Calculated properties

With r²SCAN, we obtain for InGaAs₂ in No. 156 a bulk modulus of 61 GPa. With GGA-PBEsol, we obtain for SrRu₂As₂ in No. 139 a min. optical phonon freq. at Γ (imag. as negative) of 102.9 cm-1. With r²SCAN, we obtain for CaGaGeH in P3m1 (-1% biaxial strain in the (0001) plane) (remark: doubtful) an electron effective mass of 0.29 m_e. With MACE-MPA-0 (machine-learned potential), we obtain for W₃Ag in No. 166 a VRH shear modulus G of 70.04 GPa, a VRH-averaged elastic modulus E of 192.5 GPa, an elastic constant C11 of 376.3 GPa, an elastic constant C12 of 169.7 GPa, an elastic constant C13 of 181.9 GPa and an elastic constant C33 of 489.6 GPa. Calculations on Co₃Fe in No. 221 (in the Pt₃Fe lattice) with EAM (force field) yield a min. optical phonon freq. at Γ (imag. as negative) of 133.7 cm-1. In the lab, Te (P3221) shows a highest zone-centre phonon of 140 cm⁻¹ (trigonal, 300 K, Raman scattering). Calculations on trigonal Te in P3221 with PET-MAD-S 1.6 (machine-learned potential) (remark: without LO-TO splitting) yield a highest-frequency Γ mode without LO–TO splitting of 138 cm-1. Experimentally, MgZnO2 (alloy, P63mc) has a band gap of 4.5 eV (film). Calculations on MgZnO₂ in No. 123 (-2.25% (100) biaxial strain) with HSE06@PBE yield a calculated minimum direct band gap of 4.332 eV. With GGA-PBE, we obtain for Ba₂TiPbO₆ in No. 123 (under 7.5 GPa pressure) a calculated energy gap of 0.28 eV. Calculations on TiMoRe₂ in No. 225 (-2% (110) biaxial strain) with GGA-PBEsol yield an average volume per atom of 14.5 Å³ per atom. Calculations on CoAgGe₂ in No. 31 with GGA-PBE yield an enthalpy of formation of 0.08 eV atom⁻¹. With GGA-PBE, we obtain for barium monogermanide (BaGe) in No. 63 an electronic density of states near the Fermi level (within about 0.2 eV) of 0.316 states/eV per atom, a Fermi-surface average of vF of 3.603 10⁵ m/s, a direction-averaged ωp of 2.028 eV and a mean ρ0 × λ over crystal directions of 55.47 10⁻¹⁶ Ω m². Calculations on HfZr₃O₈ in No. 121 (+1.5% (110) biaxial strain) with GGA-PBEsol (remark: doubtful) yield a hole effective mass mh* harmonically averaged over directions of 1.211 m_e. Calculations on KScSn₂O₆ in No. 25 (-0.75% (010) biaxial strain) with GGA-PBE yield an a of 3.424 Å, a lattice constant b of 7.853 Å, a cell parameter along the c axis of 5.173 Å, a density of 4.984 g/cm³, an average distance from each atom to its closest neighbor of 2.093 Å and a shortest Sn nearest-neighbour distance of 1.985 Å. With EAM (force field), we obtain for Co₃Pd₅Ni₂ in No. 156 (uniaxial [112̄0] strain of +1.5%) an average volume per atom of 13.2 Å³ per atom. Calculations on Ga₄TeSeS₂ in No. 156 with optB88-vdW yield an average volume per atom of 25.7 Å³ per atom. Calculations on CoNi₃ in No. 166 (+1.5% (0001) biaxial strain) with PET-OMat-S (machine-learned potential) yield an average volume per atom of 11.0 Å³ per atom. With GGA-PBEsol, we obtain for In₃NP₂ in No. 156 an enthalpy of formation of 0.01 eV atom⁻¹. Calculations on Al₂PAs in No. 156 (+3.6% (0001) biaxial strain) with GGA-PBE yield a strain perpendicular to the (0001) plane of -1.537 %. With GGA-PBEsol, we obtain for silver tellurite (Ag₂TeO₃) in No. 12 an electron effective mass of 1.02 m_e. Calculations on LiAg2H6 in P321 (+3% biaxial strain in the (10-10) plane, other dimensions held) with GGA-PBEsol yield an electronic density of states near the Fermi level (within about 0.2 eV) of 0.113 states/eV per atom, an elastic strain energy of 4.250 meV/atom and a ⟨σ∥⟩ (tension positive) of 2.811 GPa. With PBE+D3(BJ), we obtain for NbSn2S3Se3 in P3m1 an average volume per atom of 22.4 Å³ per atom. Calculations on NaLiIn₂Se₄ in No. 20 with GGA-PBEsol yield an electron effective mass of 0.23 m_e. With PBE+D3(BJ), we obtain for MgBrI in No. 156 (uniaxial [112̄0] strain of +0.8%) (remark: without LO-TO splitting) a highest-frequency Γ mode without LO–TO splitting of 277 cm-1. Calculations on a two-dimensional (2D) nanosheet of GeSc₂SeTe₃ with rev-vdW-DF2 yield an average in-plane Young's modulus Y2D of 89.16 N/m.